r²SCAN predicts that MgCdSn2SbAs3 (space group Cm) has a formation energy of -0.24 eV/atom.
LDA predicts that GaInAsBi (space group P3m1, trigonal) has a density of states within about 0.4 eV of the Fermi level of 0.097 states/eV per atom.
PBEsol+DMFT gives Ir$_2$RhAl$_3$ (space group Cmmm, orthorhombic) ((001) biaxial strain, ε = -1%) a largest lasting moment of a d shell in the paramagnet of 0.059 μB, a largest instantaneous moment of a d shell of 1.113 μB and a mass enhancement of the quasiparticles of 1.028.
HSE predicts that RbTlCuAuI4 (space group C2) (+1% uniaxial strain along [100]) (remark: without LO-TO splitting) has a highest zone-center phonon of 244 cm-1.
WC predicts that HfTiCu (space group I4mm) (+3% uniaxial strain along [100]) has a volume of 16.6 Å³/atom.
LDA gives Ca$_4$Mn$_4$Sn$_3$Ge (space group I4mm, tetragonal) (fixed Sr$_4$Mn$_4$Sn$_3$Ge cell) a computed band gap of 0.00 eV.
GGA-PBEsol predicts that WAl$_5$ (space group R32, rhombohedral) (+2.4% uniaxial deformation along [1-100]) has a density of states within about 0.2 eV of the Fermi level of 0.257 states/eV per atom, an energy relative to the unstrained cell of 4.805 meV/atom and a uniaxial stress, positive in tension of 4.092 GPa.
HLE17 gives AuCu2PSe4 (space group I-42m) a computed smallest direct gap of 0.325 eV.
GFN1-xTB (tight binding) predicts that α-tin (space group Fd-3m, cubic) ((001) biaxial strain, ε = -2.4%) has an energy relative to the unstrained cell of 7.216 meV/atom and a mean in-plane stress, positive in tension of -1.392 GPa.
r²SCAN gives Sr$_4$Au$_4$InAg$_3$ (space group P1, triclinic) a volume of 25.4 Å³/atom.
HSE predicts that CdZnSSe (space group P3m1, trigonal) has a computed smallest direct gap of 1.887 eV. In the lab, Cd0.5Zn0.5S0.5Se0.5 (wurtzite, P63mc) shows a band gap of 2.43 eV (film, 300 K, optical transmission).
PET-OMat-S (machine-learned potential) gives Hg$_3$MoN$_4$ (space group Pmn2$_1$, orthorhombic) a volume of 16.5 Å³/atom.